First-principles data

* Cu2HgGeSe2Te2 [Fmm2], (110) facet, 14.9 Å thin film: DFT-r2SCAN electron work function 4.78 eV
* Ba2ThCu2S5 [C2/m], Cu-site Zn (Zn_Cu), site fraction 1/6: DFT-HSE06 calculated maximum bandgap in the neighbourhood of the Fermi energy 1.602 eV, calculated E_LUMO − E_HOMO 0.000 eV [measured: undoped Ba2ThCu2S5 (C2/m): band gap 1.86 eV (single crystal, single-crystal optical measurement)]
* Hf2Ti2VN5 [R-3m], neutral Hf-on-V antisite, 40-atom cell: r2SCAN-L DOS within ~0.4 eV of EF 0.443 states/eV per atom
* Rh2Ni3, thin film exposing the (0001) face, approx. thickness: 10 Å, orientation: {111} (parent cubic basis), substitution: Co for outermost Ni: DFT-r2SCAN electron work function 5.01 eV
* MnRhTe, thin film exposing the (110) face, slab thickness of about 11 Å, indexed in the ordered cell, Mn atoms nearest the surface replaced with Fe: DFT-r2SCAN DOS within ~0.2 eV of EF 0.432 states/eV per atom, spin polarization near the Fermi level 39.73 %, largest local magnetic moment (spin contribution) 4.195 Bohr magnetons
* LaYBi2 [R-3m]: r2SCAN+SOC cell volume per atom 34.0 A^3/atom
* FePt5 [P4/mmm]: DFT-PBEsol cell volume per atom 14.5 A^3/atom
* AuAgF6 [P312], neutral Cu in an interstitial position (Cu_i), 24-atom supercell: DFT-HSE06 calculated E_LUMO − E_HOMO 0.298 eV, net magnetic moment of the simulation cell (spin only) 1 Bohr magnetons, largest local magnetic moment (spin contribution) 0.792 Bohr magnetons